At the DFT (LDA) level, the (11-20) facet of Al2 As1 In2 Sb3 (No. 156) (8.8 Å film) shows a conduction band minimum below the vacuum level of 3.92 eV.
At the DFT-PBEsol level, the (110) facet of Ti-Ta-Ru compound Ti3TaRu4 (No. 123) (6.5 Å film) shows a density of states N(E) averaged over approximately EF ± 0.2 eV of 0.784 states/eV per atom.
According to RS-DDH, O3 Te1 (No. 167) has a calculated largest gap near EF of 3.343 eV and a calculated highest occupied to lowest unoccupied eigenvalue gap of 3.343 eV. In the lab, it shows an optical gap of 3.1 eV (at an unstated temperature, by diffuse reflectance).
At the HSEsol level, the (100) facet of strontium nickel germanide SrNiGe2 (No. 65) (8.3 Å film) shows a calculated band gap of 0.00 eV.
According to DFT-r2SCAN, a substitutional Ni impurity at the Ir site (site 2 of 2) in V-Mn-Ir compound V3MnIr4 (No. 65) (1 in 16) (remark: doubtful) has a density of states N(E) averaged over approximately EF ± 0.4 eV of 0.719 states/eV per atom, a spin polarization P close to the Fermi level of -21.92 %, a cell spin magnetic moment of 1.607 μ_B and a maximum local spin moment of 3.382 μ_B.
According to DFT (LDA), the (110) facet of Fe2 Ge1 Si1 (No. 123) (3.9 Å film) has a magnetic moment of 0.82 Bohr magnetons per atom.
According to optB86b-vdW, Ni substituting for Fe (8-fold site) in Fe5Ge3 (P63/mcm) (1 in 20) has a density of states N(E) averaged over approximately EF ± 0.4 eV of 0.968 states/eV per atom, a spin polarization P close to the Fermi level of -58.06 %, a cell spin magnetic moment of 36.01 μ_B and a maximum local spin moment of 2.294 μ_B.
At the rSCAN level, a neutral Hf vacancy defect in sodium silver hafnium sulfide NaAg3HfS4 (No. 215) (36-atom cell, from the pure elements) (remark: doubtful: it includes the strain energy of another functional's geometry) shows a formation energy E_f of 8.41 eV.